{"compound": "orthorhombic ordered Mg0.75Hg0.25S", "space_group": "Cmmm", "method": "hybrid DFT (HSE06)", "remark": "doubtful: two programs disagree under PBEsol", "lowest optical phonon at the zone centre (negative if imaginary) [cm⁻¹]": 62.12}
{"compound": "rhombohedral GaAl2BN4", "space_group": "R3m", "method": "DFT-PBEsol", "hole mass (harmonic mean over directions) [m_e]": 0.631, "shear modulus (Hill average) [GPa]": 92.78, "Young's modulus (Hill average) [GPa]": 243.7, "elastic constant C11 [GPa]": 322.1, "elastic constant C12 [GPa]": 198.8}
{"compound": "orthorhombic Mn2FeSn3", "space_group": "Cmmm", "method": "DFT-PBEsol", "density of states within about 0.2 eV of the Fermi level [states/eV per atom]": 0.485, "spin polarisation near the Fermi level [%]": -39.03, "shear modulus (Hill average) [GPa]": 72.50, "Young's modulus (Hill average) [GPa]": 181.6, "largest spin moment on one atom [μB]": 2.235, "Poisson's ratio (Hill average)": 0.253}
{"compound": "tetragonal Pd2Ni", "space_group": "I4/mmm", "system": "+1% uniaxial strain along [001]", "method": "DFT (r2SCAN)", "net magnetic moment [μB per atom]": 0.54}
{"compound": "trigonal InGa2P3", "space_group": "P3m1", "system": "-0.8% biaxial strain in the (0001) plane", "method": "GFN1-xTB (tight binding)", "energy relative to the unstrained cell [meV/atom]": 1.338, "mean in-plane stress, positive in tension [GPa]": -1.174}
{"compound": "hexagonal RbVI3", "space_group": "P63/mmc", "method": "MACE-MPA-0 (machine-learned potential)", "remark": "not the ground state", "volume [Å³ per atom]": 40.4, "observed": "RbVI3 (P63cm): volume 37.76 Å³/atom (diffraction)"}
{"compound": "tetragonal LiBa4AuC2O10", "space_group": "I-42m", "method": "DFT-PBEsol", "elastic Debye temperature [K]": 320.7}
{"compound": "rhombohedral LiCa2AgF6", "space_group": "R3", "method": "r²SCAN+D4", "static dielectric constant": 9.3}
{"compound": "tetragonal VAu4", "space_group": "I4/mmm", "system": "-3% biaxial strain in the (001) plane", "method": "r²SCAN-L", "density of states within about 0.2 eV of the Fermi level [states/eV per atom]": 0.627, "mean in-plane stress, positive in tension [GPa]": -4.158}
{"compound": "tetragonal Ca2PoTe", "space_group": "P4/mmm", "method": "PET-MAD-S 1.6 (machine-learned potential)", "energy of mixing from CaPo and CaTe in the Fm-3m structure [meV/atom]": 3.502}
{"compound": "CsH2N", "space_group": "Cm", "system": "+2% biaxial strain in the (100) plane, other dimensions held", "method": "DFT-PBEsol", "energy relative to the unstrained cell [meV/atom]": 1.291, "mean in-plane stress, positive in tension [GPa]": 0.530}
{"compound": "rhombohedral La2RhTe", "space_group": "R-3m", "method": "DFT-PBEsol", "lowest optical phonon at the zone centre (negative if imaginary) [cm⁻¹]": 75.70}
{"compound": "tetragonal Tl2PBi", "space_group": "I-42d", "method": "revTPSS", "density of states within about 0.2 eV of the Fermi level [states/eV per atom]": 0.134}
{"compound": "tetragonal BaIn2Se4", "space_group": "I422", "method": "DFT (r2SCAN)", "volume [Å³ per atom]": 31.9}
{"compound": "PtCu2Al", "space_group": "P2/m", "method": "DFT-PBEsol", "volume [Å³ per atom]": 13.0}
{"compound": "tetragonal PtRhCuAl3", "space_group": "I4/mmm", "method": "DFT (LDA)", "remark": "doubtful: the cell and its end members may not have kept one structure", "energy of mixing from Rh2CuAl3 and Pt2CuAl3 in the P4/mmm structure [meV/atom]": 10.28}
{"compound": "monoclinic InCl2Br", "space_group": "Cm", "method": "HSE06+D3", "mean distance from In to its 6 nearest neighbours [Å]": 2.583}
{"compound": "triclinic ordered Na0.75Li0.25HSe", "space_group": "P1", "method": "DFT-PBEsol", "lowest optical phonon at the zone centre (negative if imaginary) [cm⁻¹]": 37.28, "mean electronic relative permittivity": 3.180, "long-wavelength refractive index (mean over directions)": 1.783}
{"compound": "Li2Ga2Se3S", "space_group": "C2", "method": "hybrid DFT (HSE06)", "volume [Å³ per atom]": 22.5}
{"compound": "L12 TaIr3", "space_group": "Pm-3m", "system": "at 2 GPa", "method": "DFT-PBEsol", "volume [Å³ per atom]": 14.6, "observed": "TaIr3 (Pm-3m) at ambient pressure: volume 14.70 Å³/atom (diffraction)"}
{"compound": "Cs5AuCl4", "space_group": "I4/mmm", "system": "on the lattice of Cs5AuBr4", "method": "DFT-PBEsol", "computed band gap [eV]": 2.73}
{"compound": "cubic KSrHgBi", "space_group": "F-43m", "method": "DFT-PBEsol", "hole mass (harmonic mean over directions) [m_e]": 0.419, "shear modulus (Hill average) [GPa]": 18.12, "Young's modulus (Hill average) [GPa]": 44.15, "elastic constant C11 [GPa]": 47.56, "elastic constant C12 [GPa]": 15.41}
{"compound": "rhombohedral Mg3Zn4O7", "space_group": "R3m", "system": "+2% biaxial strain in the (0001) plane", "method": "rigid-ion Morse (force field)", "volume [Å³ per atom]": 12.1}
{"compound": "tetragonal LaNiSn", "space_group": "P4/nmm", "method": "DFT-PBEsol", "resistivity times mean free path, ρλ (in the basal plane) [10⁻¹⁶ Ω m²]": 12.56, "resistivity times mean free path, ρλ (along c) [10⁻¹⁶ Ω m²]": 19.52, "Poisson's ratio (Hill average)": 0.401}